Calculations on tetragonal ordered Sn$_{0.2}$Ge$_{0.8}$ in I$\bar{4}$m2, tetragonal with SevenNet-l3i5 (machine-learned potential) yield a Voigt–Reuss–Hill shear modulus of 20.04 GPa, a VRH Young's modulus of 53.69 GPa, a second-order elastic constant C$_{11}$ of 83.30 GPa, a second-order elastic constant C$_{12}$ of 40.26 GPa, a second-order elastic constant C$_{13}$ of 43.28 GPa and a second-order elastic constant C$_{33}$ of 81.72 GPa.

With PBEsol, we obtain for galena (PbS) in Fm-3m a Voigt–Reuss–Hill shear modulus of 33.20 GPa, a VRH Young's modulus of 84.13 GPa, a second-order elastic constant C$_{11}$ of 149.1 GPa, a second-order elastic constant C$_{12}$ of 15.72 GPa and a second-order elastic constant C$_{44}$ of 19.98 GPa. As measured, it has a shear modulus of 34.3 GPa (treated as isotropic solid), a Young's modulus of 70.2 GPa (rock salt, ultrasonic sound velocity), a C11 of 126.1 GPa (rock salt, 300 K), a C12 of 29.8 GPa (galena, single crystal, 298 K) and a C44 of 23 GPa (300 K).

With PET-OMat-S (machine-learned potential), we obtain for elpasolite Cs2NaBiF6 in Fm-3m, No. 225 a Voigt–Reuss–Hill shear modulus of 15.60 GPa, a VRH Young's modulus of 39.94 GPa, a second-order elastic constant C$_{11}$ of 49.92 GPa, a second-order elastic constant C$_{12}$ of 20.52 GPa, a second-order elastic constant C$_{44}$ of 16.23 GPa and a polycrystalline Poisson's ratio ν (Hill average) of 0.280.

Calculations on hexagonal TaGe in P6$_3$/mmc, hexagonal with r²SCAN yield a Voigt–Reuss–Hill shear modulus of 21.76 GPa and a VRH Young's modulus of 61.68 GPa.

Calculations on Mn3Co2Ni in P4/mmm with SevenNet-l3i5 (machine-learned potential) yield a Voigt–Reuss–Hill shear modulus of 81.26 GPa, a VRH Young's modulus of 181.5 GPa, a second-order elastic constant C$_{11}$ of 142.6 GPa, a second-order elastic constant C$_{12}$ of 50.31 GPa, a second-order elastic constant C$_{13}$ of 48.95 GPa and a second-order elastic constant C$_{33}$ of 129.2 GPa.

With PET-OMat-S (machine-learned potential), we obtain for hexagonal Pb$_3$C$_2$Ge in P6$_3$mc, hexagonal a Voigt–Reuss–Hill shear modulus of 19.27 GPa, a VRH Young's modulus of 51.56 GPa, a second-order elastic constant C$_{11}$ of 77.17 GPa, a second-order elastic constant C$_{12}$ of 32.22 GPa, a second-order elastic constant C$_{13}$ of 45.74 GPa and a second-order elastic constant C$_{33}$ of 77.21 GPa.

Calculations on rhombohedral ordered Mg$_{0.5}$Zn$_{0.5}$O in R$\bar{3}$m, rhombohedral with rigid-ion Morse (force field) yield a Voigt–Reuss–Hill shear modulus of 106.7 GPa, a VRH Young's modulus of 267.1 GPa and an energy relative to the Pmn21 phase of -94.80 meV/atom.

Calculations on WMo5N6 in C2/m with PET-OMAD-S (machine-learned potential) yield a Voigt–Reuss–Hill shear modulus of 202.8 GPa and a VRH Young's modulus of 509.7 GPa.